Simulation summary

## MoRu in P-6m2, -2.4% biaxial strain in the (0001) plane
LDA results
density of states N(E) averaged over approximately E_F ± 0.2 eV: 0.791 states/eV per atom
Fermi velocity averaged over the Fermi surface: 5.803 10⁵ m/s

## B2 TiCo in Pm-3m
LDA results
remark: doubtful
E − E(P-6m2): -367.0 meV atom⁻¹

## 4H-SiC, -0.5% uniaxial strain along [0001]
GW (G0W0@PBE) results
theoretical band gap: 3.16 eV
experiment: unstrained SiC (4H polytype, P63mc): band gap 3.26 eV

## ScZn3 in P63/mmc, No. 194
GGA-PBEsol results
density of states N(E) averaged over approximately E_F ± 0.2 eV: 0.501 states/eV per atom

## GeSi2 in C2/m, No. 12, +3.6% uniaxial strain along [100]
Tersoff (force field) results
E_strain: 13.09 meV atom⁻¹
uniaxial tensile stress (negative in compression): 5.575 GPa

## Ta2Nb2AsBi3 in C2, No. 5
LDA results
atomic volume: 20.7 Å^3/atom

## Ir2PtNi in Pmmm, No. 47
PET-OMat-S (machine-learned potential) results
remark: without LO-TO splitting
top zone-centre optical mode: 212 cm^-1

## LiPd4HgAl2 in R-3m, No. 166
GGA-PBEsol results
atomic volume: 14.6 Å^3/atom

## GaBN2 in P-4m2, No. 115
HSE results
theoretical minimum vertical band gap: 4.875 eV

## TaCo6In in P63/mmc, No. 194
GGA-PBE results
maximum local spin moment: 1.170 μ_B

## W3VS5Se3 in P3m1, No. 156
PBE+D3(BJ) results
density of states N(E) averaged over approximately E_F ± 0.4 eV: 0.155 states/eV per atom
spin polarization around the Fermi energy: -20.73 %
maximum local spin moment: 0.720 μ_B

## Hf2ZrS6, two-dimensional crystal, +2% biaxial strain in its plane
rev-vdW-DF2 results
theoretical minimum vertical band gap: 1.437 eV